Simulation summary

Calculations on CrRh<sub>4</sub>CuGa<sub>2</sub> (P4/mmm, tetragonal) (pressure: 2.5 GPa) with PET-OMat-S (machine-learned potential) yield a volume per atom of 13 Å3/atom.
With r²SCAN+SOC, we obtain for CaCuAl (P-62m, hexagonal) a volume per atom of 20 Å3/atom.
Calculations on NaLiCoSnO4 (P2/m) with HSE06 hybrid DFT yield a volume per atom of 11 Å3/atom.
With r2SCAN meta-GGA, we obtain for CsRbAl2S4 (C2) a volume per atom of 30 Å3/atom.
Calculations on Mg<sub>2</sub>Hg<sub>3</sub>S<sub>4</sub>Se (R3m, rhombohedral) with r²SCAN+SOC yield a volume per atom of 25 Å3/atom.
With optPBE-vdW, we obtain for CaTiAu<sub>2</sub>Ge (I-4m2, tetragonal) a volume per atom of 21 Å3/atom.
Calculations on Ga<sub>3</sub>AlPAs<sub>3</sub> (Amm2, orthorhombic) ((001) plane strained biaxially by -0.75%) with r2SCAN meta-GGA yield a volume per atom of 22 Å3/atom.
Calculations on Pd<sub>5</sub>Ag (P4/mmm, tetragonal) with r2SCAN meta-GGA yield a volume per atom of 15 Å3/atom.
With r2SCAN meta-GGA, we obtain for Sc<sub>2</sub>CS (I-42d, tetragonal) a volume per atom of 18 Å3/atom.
Calculations on HfPt<sub>3</sub>Zr<sub>4</sub>N<sub>2</sub> (Fmmm, orthorhombic) with DFT (PBEsol) yield a volume per atom of 16 Å3/atom.
When unstrained CuAlSe2 (I-42d) is measured, the volume is 21.54 Å³/atom (diffraction). Calculations on chalcopyrite CuAlSe<sub>2</sub> (I-42d, tetragonal) (uniaxial [110] strain of +0.75%) with DFT (PBEsol) yield a volume per atom of 21 Å3/atom.
With MS0, we obtain for HgMg<sub>3</sub>Se<sub>4</sub> (P-43m, cubic) a volume per atom of 27 Å3/atom.